{"compound": "Ti6TlB11", "space_group": "R-3m", "method": "r2SCAN", "Wulff-shape surface energy Σγ_hkl A_hkl/ΣA_hkl [J/m2]": 0.73, "surface area fraction of the dominant form on the equilibrium crystal shape [%]": 85, "Wulff shape flatness": 11.64, "elongation of the Wulff polyhedron": 1}
{"compound": "monoclinic Ta2SiTe2Se2", "space_group": "P2_1/c", "method": "HSE06", "calculated band gap [eV]": 0.28}
{"compound": "Zn19Hf20N40", "space_group": "Cm", "method": "r2SCAN", "formation energy per atom [eV per atom]": -1.11}
{"compound": "monoclinic Sr2Y2(CN2)5", "space_group": "C2/m", "method": "HSE06", "calculated minimum direct band gap [eV]": 3.33}
{"compound": "rhombohedral CoZr2PTe2", "space_group": "R-3m", "method": "r2SCAN", "maximum local magnetic moment [μ_B]": 1.63, "magnetisation μ0M [T]": 0.00, "absolute DOS spin polarization at EF [%]": 0.00, "energy advantage of parallel spin alignment over the best alternative arrangement [meV per magnetic atom]": -31}
{"compound": "tetragonal TiCuZn2", "space_group": "P4/mmm", "method": "r2SCAN", "D_calc [g/cm³]": 7.05, "ΔE vs. competing phases [meV per atom]": 89, "cohesive energy per atom [eV per atom]": 3.01, "D(EF) [per eV per atom]": 0.38}
{"compound": "chalcopyrite BeGeAs2", "method": "r2SCAN", "net magnetization [μ_B/atom]": 0.00}
{"compound": "trigonal Tl2WO6", "space_group": "P321", "method": "r2SCAN", "mean atomic volume [Å³/atom]": 13.3}
{"compound": "tetragonal KW3Si6", "space_group": "P4/nmm", "system": "spin-paired calculation", "method": "r2SCAN+rVV10", "calculated band gap [eV]": 0.00}
{"compound": "tetragonal Y2Bi2Ni2ThO4", "space_group": "I4/mmm", "system": "(105) surface", "method": "PET-MAD, on structures that it relaxed and DFT didn't", "remark": "on (105), C next to Y, O to Bi and Y", "dissociative adsorption barrier of gas-phase CO2 (MLIP, on MLIP-relaxed structures) [eV]": 0.93, "dissociation barrier of adsorbed CO2 (MLIP, on MLIP-relaxed structures) [eV]": 1.73, "transition-state energy for CO2 dissociation (MLIP energies and geometries) [eV]": 0.93, "co-adsorption energy of neighbouring CO2 fragments from a machine-learning interatomic potential at its own optimised geometries [eV]": 0.59}
{"compound": "Na2CdO2", "space_group": "I4/mmm", "method": "G0W0 with spin-orbit coupling", "calculated band gap [eV]": 3.30}
{"compound": "monoclinic Sc7IrMo8O32", "space_group": "P2", "method": "r2SCAN+U", "K0 [GPa]": 180}
{"compound": "orthorhombic Mn2AuTe6", "space_group": "Pnnm", "method": "r2SCAN", "formation energy per atom [eV per atom]": -0.28}
{"compound": "orthorhombic MnInO(BO3)", "space_group": "Pnma", "method": "r2SCAN+U", "formation energy per atom [eV per atom]": -2.27}
{"compound": "tetragonal zirconium diantimonide (ZrSb2)", "space_group": "P4/nmm", "method": "r2SCAN+rVV10", "mean atomic volume [Å³/atom]": 25.9, "lab value": "ZrSb2 (Pnnm): volume = 24.13 Å³/atom (diffraction)"}
{"compound": "Na2B5C2N3", "space_group": "C2221", "method": "r2SCANh", "calculated band gap [eV]": 1.85}
{"compound": "hexagonal CuBe3AlO5", "space_group": "P6_3mc", "method": "PBEsol", "K0 [GPa]": 203}
{"compound": "GaTiW3Si8N16", "space_group": "P-6m2", "method": "r2SCAN", "calculated band gap [eV]": 0.00}
{"compound": "orthorhombic Cs2GeSb2", "space_group": "Ibam", "method": "r2SCAN", "formation energy per atom [eV per atom]": -0.47}
{"compound": "orthorhombic Y2TeO6", "space_group": "P2_12_12_1", "system": "(010) surface", "method": "r2SCAN", "surface energy [J/m2]": 1.32}
{"compound": "monoclinic Bi3SbS6", "space_group": "Cm", "method": "r2SCAN+rVV10", "mean atomic volume [Å³/atom]": 26.5}
{"compound": "orthorhombic ordered Cd0.5Zn0.5S", "space_group": "Pmn2_1", "method": "r2SCAN+rVV10", "calculated band gap [eV]": 1.96}
{"compound": "triclinic ordered RbFeSn0.5Si2.5O8", "space_group": "P1", "method": "r2SCAN+U", "net magnetization [μ_B/atom]": 0.00}
{"compound": "orthorhombic Mn2B", "space_group": "Fddd", "system": "(013) surface", "method": "RPBE", "remark": "on (013), next to Mn", "RPBE energy barrier for N2 dissociation from the molecularly adsorbed state [eV]": 0.71, "RPBE activation energy for N2 dissociation from the gas phase [eV]": 0.33, "RPBE dissociative adsorption energy of N2 (adjacent fragments) [eV]": -0.79, "RPBE transition-state energy for N2 dissociation [eV]": 0.33}